KNaTaNbO6 (space group Pmmm) was studied in DFT-PBEsol, where its V/N equals 12.5 Å³ per atom. Within DFT-PBE, K2Al2ZrO6 (space group R-3m) is found to have a V/N of 16.0 Å³ per atom. In the lab, Cu3Au (Pm-3m) shows a volume of 13.08 Å³/atom (diffraction). auricupride (Cu3Au) was studied in EAM (force field), where its V/N equals 13.0 Å³ per atom. Within PBE+D3(BJ), Cs2CdF4 (space group I4/mmm) is found to have a V/N of 21.4 Å³ per atom. In the lab, Ti (P63/mmc) shows a volume of 17.64 Å³/atom (diffraction). fcc titanium was studied in PET-OMat-S (machine-learned potential), where its V/N equals 17.2 Å³ per atom. LiAg2Cd (space group Fm-3m) was studied in PET-OMAD-S (machine-learned potential), where its V/N equals 16.9 Å³ per atom. Within DFT-r2SCAN, CdB2H8 (space group P42nm) is found to have a V/N of 9.5 Å³ per atom. When SmCd (Pm-3m) is measured, the volume is 27.44 Å³/atom (diffraction). Within SevenNet-l3i5 (machine-learned potential), SmCd (space group Pm-3m) is found to have a V/N of 27.9 Å³ per atom. Within EAM (force field), Fe3Co (space group Immm) is found to have a V/N of 11.5 Å³ per atom. Within PET-OMat-S (machine-learned potential), TiTaNbMo3 (space group Cmm2) is found to have a V/N of 16.6 Å³ per atom. In the lab, PbCrO4 (P21/c) shows a volume of 14.67 Å³/atom (diffraction). Within DFT-PBEsol, PbCrO4 (lead chromate) (space group Cmmm) is found to have a V/N of 11.7 Å³ per atom. GaAlAsSb (space group Pmm2) was studied in DFT-r2SCAN, where its V/N equals 25.9 Å³ per atom. ordered PbSe0.5S0.5 (space group C2/m) was studied in DFT-PBEsol, where its V/N equals 27.1 Å³ per atom. Measurements on FeO (R-3m) find a volume of 10.04 Å³/atom (12 K, diffraction). FeO (iron(II) oxide) (space group P42/mmc) was studied in DFT-PBE (remark: not the ground state), where its V/N equals 10.2 Å³ per atom. Within SevenNet-0 (machine-learned potential), ScNbInC (space group P63mc) is found to have a V/N of 17.0 Å³ per atom. Within DFT-PBE, AuCuSn8 (space group C222) is found to have a V/N of 25.5 Å³ per atom.